{"formula": "monoclinic YSb3S6", "sg": "No. 11", "xc": "DFT-HSE06", "calculated least direct gap [eV]": 1.56}
{"formula": "orthorhombic PbAl2O4", "sg": "No. 40", "xc": "DFT-HSE06", "calculated least direct gap [eV]": 5.32, "calculated band gap with spin-orbit coupling [eV]": 5.07, "density [g/cm³]": 5.38, "energy above competing phases [meV/atom]": -5, "measured": "PbAl2O4 (P21): density 5640 kg/m³"}
{"formula": "tetragonal PbBiO2Br", "sg": "No. 107", "xc": "HSE06+D3", "calculated least direct gap [eV]": 2.88, "calculated band gap with spin-orbit coupling [eV]": 2.32, "density [g/cm³]": 8.98, "energy above competing phases [meV/atom]": 12, "measured": "PbBiO2Br (I4/mmm): band gap 2.47 eV; PbBiO2Br (anti-ThCr2Si2 type): band gap 2.47 eV"}
{"formula": "triclinic Sr12Al14O33", "sg": "No. 1", "xc": "DFT-HSE06", "calculated least direct gap [eV]": 4.08, "density [g/cm³]": 3.46, "energy above competing phases [meV/atom]": 5}
{"formula": "hexagonal InAlO3", "sg": "No. 194", "xc": "DFT-HSE06", "calculated least direct gap [eV]": 4.39}
{"formula": "hexagonal SrPtO3", "sg": "No. 186", "xc": "DFT-r2SCAN", "calculated least direct gap [eV]": 2.42}
{"formula": "orthorhombic TlFe2Se2", "sg": "No. 63", "xc": "DFT-r2SCAN", "calculated least direct gap [eV]": 0.27}
{"formula": "MgZrO3", "sg": "R3c", "xc": "DFT-HSE06", "calculated least direct gap [eV]": 6.46}
{"formula": "kesterite Ag2ZnGeS4", "xc": "DFT-HSE06", "calculated least direct gap [eV]": 2.15, "calculated band gap with spin-orbit coupling [eV]": 2.14, "measured": "Ag2ZnGeS4 (tetragonal, I-42m): band gap 2.5 eV"}
{"formula": "CaTb2S4", "sg": "I-42d", "xc": "DFT-HSE06", "remark": "4f levels left out", "calculated least direct gap [eV]": 3.06}
{"formula": "chalcopyrite AgAlSe2", "xc": "r2SCAN+rVV10", "calculated least direct gap [eV]": 1.77, "measured": "band gap 2.55 eV"}
{"formula": "rhombohedral LiSnI3", "sg": "No. 148", "xc": "DFT-HSE06", "calculated least direct gap [eV]": 3.09, "calculated band gap with spin-orbit coupling [eV]": 2.83, "density [g/cm³]": 4.52, "energy above competing phases [meV/atom]": 44}
{"formula": "orthorhombic BaCu2S2", "sg": "No. 62", "xc": "DFT-r2SCAN", "calculated least direct gap [eV]": 1.34, "measured": "band gap 2.3 eV (α)"}
{"formula": "orthorhombic SrZrO3", "sg": "No. 62", "xc": "DFT-HSE06", "calculated least direct gap [eV]": 5.34}
{"formula": "monoclinic MgSnAsP", "sg": "No. 9", "xc": "DFT-HSE06", "calculated least direct gap [eV]": 1.65, "density [g/cm³]": 3.94, "energy above competing phases [meV/atom]": 2}
{"formula": "monoclinic Ta3SBr7", "sg": "No. 8", "xc": "DFT-HSE06", "calculated least direct gap [eV]": 1.59}
{"formula": "SrBiO3", "sg": "P21/c", "xc": "DFT-HSE06", "calculated least direct gap [eV]": 2.03}
{"formula": "Ca5Al2Sb6", "sg": "Pbam", "xc": "DFT-HSE06", "calculated least direct gap [eV]": 0.63, "calculated band gap with spin-orbit coupling [eV]": 0.56, "measured": "optical gap 0.65 eV (Ca5Ga2As6 type, optical absorption), band gap 0.5 eV"}
{"formula": "LiTlPbO4", "sg": "Imma", "xc": "DFT-HSE06", "calculated least direct gap [eV]": 2.04, "calculated band gap with spin-orbit coupling [eV]": 2.03, "density [g/cm³]": 8.05, "energy above competing phases [meV/atom]": 18}
{"formula": "monoclinic TlFe2Cl6", "sg": "No. 15", "xc": "DFT-HSE06", "calculated least direct gap [eV]": 1.44}
{"formula": "orthorhombic CaHfO3", "sg": "Pnma", "xc": "r2SCAN+rVV10", "calculated least direct gap [eV]": 5.04}
{"formula": "Cu2BeSnS4", "sg": "I-42m", "xc": "DFT-HSE06", "calculated least direct gap [eV]": 1.17}
{"formula": "tetragonal AgAl5Te8", "sg": "No. 111", "xc": "DFT-HSE06", "calculated least direct gap [eV]": 1.70}
{"formula": "trigonal MgZnO2", "sg": "No. 156", "xc": "DFT-HSE06", "calculated least direct gap [eV]": 3.53, "density [g/cm³]": 4.26, "energy above competing phases [meV/atom]": 42, "measured": "MgZnO2 (alloy, P63mc): band gap 4.5 eV (film)"}